We ran PET-OMat-S (machine-learned potential) on Ta6NiPt [Pm-3] and found that its volume is 17.0 Å³ per atom. When NaLaIn2I6 [R3] (-4.5% uniaxial deformation along [0001]) is calculated with GGA-PBEsol, the volume is 42.3 Å³ per atom. When C14H14N4O6 [P-1] is calculated with rVV10, the volume is 8.8 Å³ per atom. Experiment gives it a volume of 8.87 Å³/atom (100 K, diffraction). We ran PET-OMat-S (machine-learned potential) on K2H4CoSe2O10 [P-1] and found that its volume is 13.4 Å³ per atom. As measured, it has a volume of 12.52 Å³/atom (diffraction). When Nb2Ni2Zn3 [C2/m] is calculated with GGA-PBEsol, the volume is 13.8 Å³ per atom. When PdPtB [Pmn2_1] is calculated with r2SCAN meta-GGA, the volume is 12.9 Å³ per atom. We ran PET-OMAD-S (machine-learned potential) on YAu4Ag2 [I4/mmm] and found that its volume is 18.7 Å³ per atom. When Sc6Zn6SnPb2 [C2/m] is calculated with r2SCAN meta-GGA, the volume is 19.7 Å³ per atom. We ran SevenNet-0 (machine-learned potential) on FeCo2Pt5 [Cmmm] and found that its volume is 14.1 Å³ per atom. When tin monocarbide [R3m] is calculated with PET-OMat-S+D3(BJ) (machine-learned potential), the volume is 16.0 Å³ per atom. We ran DFT-LDA on In2CdS4 [Fd-3m] and found that its volume is 22.4 Å³ per atom. In experiments on it, the volume is 22.48 Å³/atom (diffraction). When V7Ru [I4/mmm] (-4.5% uniaxial deformation along [001]) is calculated with GGA-PBEsol, the volume is 12.7 Å³ per atom. We ran GGA-PBEsol on Sc3PO2 [C2/c] and found that its volume is 13.3 Å³ per atom. When Mg2Pt2Si3 [C2/m] is calculated with GGA-PBEsol, the volume is 15.8 Å³ per atom. When LaScPtFeZn4 [Amm2] is calculated with r2SCAN meta-GGA, the volume is 18.2 Å³ per atom. When kesterite-type Cu2HgSnSe4 is calculated with PET-MAD-S 1.6 (machine-learned potential), the volume is 24.8 Å³ per atom. As measured, Cu2HgSnSe4 (I-42m) has a volume of 24.25 Å³/atom (diffraction).